Calculations on B8 barium oxide with r2SCAN+rVV10 yield a volume of 20.2 Å3/atom.
Calculations on Na2Pt in I4/mcm with r2SCAN yield a volume of 22.8 Å3/atom.
With r2SCAN, we obtain for B2CPaPt2 in I4/mmm a volume of 12.8 Å3/atom.
With r2SCAN, we obtain for Li3O4W in P-1 a volume of 9.0 Å3/atom.
Calculations on BaNi2O6Ra in P63/mmc with r2SCAN+U yield a volume of 13.0 Å3/atom.
Calculations on As4B2O21Si6 in P3 with r2SCAN+rVV10 yield a volume of 13.8 Å3/atom.
With r2SCAN, we obtain for Lu2NiSn6 in Cmmm (no spin) a volume of 23.3 Å3/atom. In experiments on Lu2NiSn6 (Cmmm), the volume is 23.24 Å³/atom (diffraction).
With r2SCAN, we obtain for pyrochlore samarium zirconate a volume of 13.6 Å3/atom.
Calculations on ZrGe in Cmcm with r2SCAN yield a volume of 18.8 Å3/atom.
With r2SCAN, we obtain for CaAl2ThO6 in Pmn21 a volume of 10.5 Å3/atom.
Calculations on BiSbO2I2 in Cm with r2SCAN yield a volume of 26.1 Å3/atom.
Calculations on Hg2TlY in P4/mmm with r2SCAN yield a volume of 24.5 Å3/atom.